DFT results

According to DFT-HSE06, RbCdBiBr₅Cl (space group P1, no. 1) has a theoretical Eg of 4.5 eV. At the DFT-HSE06 level, Hf₂Ni₃Cu₄ (space group C2/m, no. 12) shows a theoretical Eg of 0.0 eV. According to r2SCANh, YInSe₂ (space group R3̄m, no. 166) has a theoretical Eg of 1.4 eV. When bulk SrS (Fm-3m) is measured, the band gap is 4.1 eV (298 K). At the rVV10 level, the (110) face of B1 SrS (d_slab = 8.4 Å) shows a theoretical Eg of 2.0 eV. At the DFT-PBEsol level, the (110) face of Ti₄PdS₈ (space group I4̄m2, no. 119) (d_slab = 9.9 Å) shows a theoretical Eg of 0.0 eV. According to HISS, the (100) surface of Mn3Ga2Al (space group Cmmm) (7.6 Å film) has a theoretical Eg of 0.0 eV. According to DFT-HSE06, W2Ru2CuNi3 (space group Fmmm) has a theoretical Eg of 0.0 eV. At the DFT-HSE06 level, the (100) face of Nb₆MoRu (space group I4/mmm, no. 139) (d_slab = 9.1 Å) shows a theoretical Eg of 0.0 eV. At the DFT-r2SCAN level, the (001) surface of LaNi4In6 (space group I-42m) (4.7 Å film) shows a theoretical Eg of 0.0 eV. At the r2SCAN+SOC level, the (100) surface of Hf2Zr2CN (space group Cmmm) (15.1 Å film) shows a theoretical Eg of 0.0 eV. At the DFT-HSE06 level, Pt3Te2 (space group R32) shows a theoretical Eg of 0.0 eV. At the DFT (LDA) level, the (100) face of CsAg₃Se₂ (space group C2/m, no. 12) (d_slab = 7.6 Å) shows a theoretical Eg of 0.3 eV. At the HISS level, the (110) face of Sr₂Sn₂Bi (space group Cmmm, no. 65) (d_slab = 4.4 Å) shows a theoretical Eg of 0.0 eV. According to HISS, Ba3La6CoCu2 (space group P-31m) has a theoretical Eg of 0.0 eV. At the PBEsol+DMFT level, the (110) face of V₃Se₄ (space group C2/m, no. 12) (d_slab = 9.6 Å) (remark: not the ground state) shows a theoretical Eg of 0.0 eV. At the DFT-HSE06 level, the (100) surface of Ti4Al (space group Imma) (8.8 Å film) shows a theoretical Eg of 0.0 eV. According to N12-SX, Ba2NiB2O6 (space group C2/m) has a theoretical Eg of 4.6 eV. At the DFT-HSE06 level, a film, in (110) orientation, of NbRuRhAl (about 8 Å thick, with gallium in place of the outermost aluminum) shows a theoretical Eg of 0.0 eV. According to DFT-HSE06, Ca₅LaN₄ (space group C2/m, no. 12) has a theoretical Eg of 0.0 eV. At the DFT (LDA) level, the (100) surface of BaNiRuGe2 (space group I-4m2) (6.1 Å film) shows a theoretical Eg of 0.0 eV. According to DFT-HSE06, the (100) face of La₅In₃ (space group I4/mcm, no. 140) (d_slab = 12.7 Å) has a theoretical Eg of 0.0 eV. According to HISS, NbPd2 (space group Fmmm) has a theoretical Eg of 0.0 eV. According to HISS, a film, in (0001) orientation, of NbNi₃ (about 13 Å thick, with titanium in place of the outermost niobium) has a theoretical Eg of 0.0 eV. Measurements on bulk Pb4SnSe4Te (alloy, Fm-3m) find a band gap of 0.14 eV (300 K, handbook value). At the DFT-PBEsol level, the (010) surface of Pb4SnSe4Te (space group Cm) (6.5 Å film) shows a theoretical Eg of 0.4 eV.